Computed values

compound & space group & system & experimental value & functional & remark & net magnetization [μB per atom] \\
\hline
Mn3Fe2Co3 & Pmm2 & - & - & SOGGA & doubtful & 0.00 \\
N3NbVZr & Imm2, #44 & -0.8% biaxial strain in the (001) plane & - & rSCAN & - & 0.27 \\
CrIr3 & Pm-3m, #221 & - & - & DFT (LDA) & - & 0.25 \\
Eu2MgZnAl6 & C222 & - & - & PBEsol+SOC & - & 1.38 \\
Ni3OsPt4 & I4/mmm, #139 & - & - & DFT-PBEsol & - & 0.21 \\
Cd2In3MnZn & C2/m, #12 & - & - & DFT-PBEsol & - & 0.47 \\
CoPt5 & Amm2, #38 & - & - & HSE03 & - & 0.65 \\
Co3Cu4 & R3m, #160 & - & - & DFT-PBEsol & - & 0.66 \\
PuB12 & Fm-3m & +3% uniaxial strain along [001] & - & DFT-r2SCAN & - & 0.34 \\
As2Co5Y2 & P4/mmm, #123 & - & - & PBEsol+SOC & - & 0.09 \\
CoMnSn & I4mm, #107 & - & CoMnSn (Ni2In type, P63/mmc): saturation moment per atom = 0.7 μB & WC & - & 1.55 \\
B7BrMn3O13 & F-43c, #219 & spins 120° order & - & DFT-PBEsol & - & 0.00 \\
FeNiAs & P-62m & spins up-up-down & - & PBEsol+SOC & - & 0.14 \\
BaCu2EuF2Se2 & P4mm, #99 & - & - & DFT-r2SCAN & - & 0.87 \\
PuSb & P63/mmc & - & PuSb (Fm-3m): saturation moment per atom = 0.335 μB (magnetization along the easy [100] axis) & DFT-r2SCAN & - & 2.50 \\
MnFe3PtNi3 & Cm & +2.4% shear strain between [010] and [001] & - & DFT-r2SCAN & not the ground state & 1.91 \\
GdGa2 & P6/mmm & +2% uniaxial strain along [1-100] & - & DFT-PBEsol & - & 2.39 \\
MnPd6Ta & P4/mmm, #123 & - & - & r2SCAN-L & - & 0.57 \\
Sb2U & P4/nmm, #129 & +1% uniaxial strain along [110] & - & DFT-PBEsol & - & 0.00 \\
NbO4V & P21/m, #11 & +6.75% shear strain between [001] and [100] & - & DFT-PBEsol & - & 0.33 \\
AlC2Cr2Ti & P63/mmc, #194 & +2% uniaxial strain along [0001], other dimensions held & - & HISS & - & 0.79 \\
CoGeMn & P63/mmc, #194 & -0.75% uniaxial strain along [11-20] & unstrained CoGeMn (Ni2In type, P63/mmc): saturation moment per atom = 0.92 μB & DFT-r2SCAN & - & 1.45 \\
GaMn6Pb5Zr & P-6m2, #187 & on the lattice of ZrMn6GaGe5 & - & DFT-r2SCAN & - & 0.93 \\
infinite-layer nickelate GdNiO2 & - & at 8 GPa & - & DFT-PBEsol & - & 1.73 \\